{"formula": "monoclinic gallium sesquioxide", "case": "(100) surface, slab thickness = 6.1 Å", "xc": "RPBE", "ionization energy [eV]": 6.89}
{"formula": "trigonal ordered TaTeSe0.5S0.5", "sg": "P3m1", "xc": "PBE+D3(BJ)", "ΔH_f [eV per atom]": -0.62}
{"formula": "trigonal TaMoN2 (tantalum molybdenum nitride)", "sg": "P-3m1", "case": "(10-10) surface, slab thickness = 5.0 Å", "xc": "PBEsol", "surface formation energy [J m⁻²]": 2.19}
{"formula": "wurtzite gallium monophosphide", "case": "(10-10) surface, slab thickness = 10.0 Å", "xc": "PBE", "calculated band gap [eV]": 1.46, "observed": "GaP (P63mc): band gap 2.19 eV (nanostructure, film, 10 K, photoluminescence excitation)"}
{"formula": "orthorhombic PdNiSi2 (palladium nickel silicide)", "sg": "Pmc2_1", "case": "(010) surface, slab thickness = 5.9 Å", "xc": "AM05", "density of states within about 0.2 eV of the Fermi energy [states/eV per atom]": 0.569}
{"formula": "wurtzite boron monophosphide", "case": "(10-10) surface, slab thickness = 11.1 Å", "xc": "MACE-MPA-0 (machine-learned potential)", "surface formation energy [J m⁻²]": 1.45}
{"formula": "SiO2", "sg": "Pna21", "case": "(010) surface, 14.1 Å film", "xc": "PBEsol", "ionization energy [eV]": 8.03, "observed": "SiO2 (amorphous): ionisation energy 9.4 eV"}
{"formula": "tetragonal LaLuN2 (lanthanum lutetium nitride)", "sg": "P4/mmm", "xc": "optB88-vdW", "V/N [A^3/atom]": 16.3}
{"formula": "orthorhombic TiTaSi4 (titanium tantalum silicide)", "sg": "F222", "case": "neutral tantalum vacancy, supercell of 36 atoms", "xc": "PBEsol", "density of states within about 0.4 eV of the Fermi energy [states/eV per atom]": 0.333}
{"formula": "FeSi-type ruthenium monosilicide", "sg": "P2_13", "case": "neutral antisite silicon on the ruthenium sublattice, supercell of 32 atoms", "xc": "PBEsol", "average displacement of first-nearest-neighbor atoms away from the defect site [Å]": -0.002, "displacement d_max of the most displaced host atom [Å]": 0.191}
{"formula": "monoclinic cadmium pyrovanadate", "sg": "C2/m", "xc": "MACE-MPA-0 (machine-learned potential)", "B_0 [GPa]": 81}
{"formula": "monoclinic zirconium(IV) oxide", "sg": "P2_1/c", "case": "(100) surface, slab thickness = 5.1 Å", "xc": "revPBE", "electron affinity (EA) [eV]": 3.59, "observed": "ZrO2 (phase not stated): electron affinity 2.5 eV"}